Calculated properties

TaPt2 (Immm) | RPA@r²SCAN | formation energy: -0.8 eV per atom
Pt3WS8 (P-3m1, trigonal) | rev-vdW-DF2 | formation energy: -0.5 eV per atom
ordered W0.5Mo0.5Rh (P4/mmm, tetragonal) | DFT-HSE06 | formation energy: -0.2 eV per atom
WZr2Si6 (C222, orthorhombic) | DFT-r2SCAN | formation energy: -0.4 eV per atom
Rb5InC2O6F2 (Pm) | DFT-r2SCAN | formation energy: -2.0 eV per atom
Fe2Ni3Co (P2/m, monoclinic) | DFT-HSE06 (remark: doubtful: the cell isn't fully relaxed) | formation energy: -0.2 eV per atom
VSnS3Se (Pm) | r²SCAN+D3(BJ) | formation energy: -0.7 eV per atom
Nb2Pb2O7 (Cmc21, orthorhombic) | DFT-PBEsol | formation energy: -2.2 eV per atom
Fe8Pd (I4/mmm, tetragonal) | DFT-PBEsol | formation energy: 0.1 eV per atom
InZn2 (Cmcm, orthorhombic) | DFT-HSE06 | formation energy: 0.1 eV per atom
lithium monosilicide (LiSi) (P3m1, trigonal) | DFT (LDA) (remark: doubtful: it includes the strain energy of another functional's geometry) | formation energy: -0.1 eV per atom; vs observed: LiSi (I41/a): formation enthalpy = -36.61 kJ/mol (powder, 298 K)
AlCuPt2 (P4/mmm, tetragonal) | DFT-HSE06 | formation energy: -0.8 eV per atom